Simulation summary

TiSi (titanium silicide) (No. 11) was studied in WC, where its calculated band gap equals 0.00 eV. In experiments on TiSi (Pnma), the band gap is 0 eV (metallic, no gap).

the Cu-Au-Sn compound CuAuSn (No. 216) was studied in DFT-PBEsol, where its calculated band gap equals 0.00 eV.

the Ni-Cu compound NiCu$_2$ (No. 164) (+2.25% uniaxial strain along [11-20], other dimensions held) was studied in DFT-PBEsol, where its calculated band gap equals 0.00 eV.

β-Nb$_2$C was studied in HSE12s, where its calculated band gap equals 0.00 eV. Measurements on NbC0.5 (alloy, orthorhombic) find a band gap of 0 eV (a metal, no gap).

Within DFT (LDA), Mg2CdZnTe4 (Cm) (+1.5% uniaxial strain along [010], other dimensions held) is found to have a calculated band gap of 1.17 eV.

Within DFT-r2SCAN, InAlNSb (P3m1) is found to have a calculated band gap of 0.00 eV.

BaMgBiF (barium magnesium bismuth fluoride) (No. 129) was studied in MS2, where its calculated band gap equals 1.01 eV. When BaMgBiF (P4/nmm) is measured, the band gap is 0.9 eV (LaOAgS-type (1111) tetragonal, powder, diffuse reflectance).

Within DFT-r2SCAN, PdPtS$_2$ (palladium platinum sulfide) (No. 98) is found to have a calculated band gap of 0.16 eV.

CsHgBrICl (No. 11) was studied in DFT-PBEsol, where its calculated band gap equals 2.01 eV.

Within DFT (LDA), Ba2ScRuO6 (Fm-3m) (remark: not the ground state) is found to have a calculated band gap of 0.00 eV.

Mg$_3$HgS$_4$ (magnesium mercury sulfide) (No. 215) (at 3 GPa) was studied in DFT-r2SCAN, where its calculated band gap equals 2.54 eV.

Within DD-r2SCANH, H$_3$SBr (No. 160) (-3% uniaxial strain along [1-100]) is found to have a calculated band gap of 6.77 eV.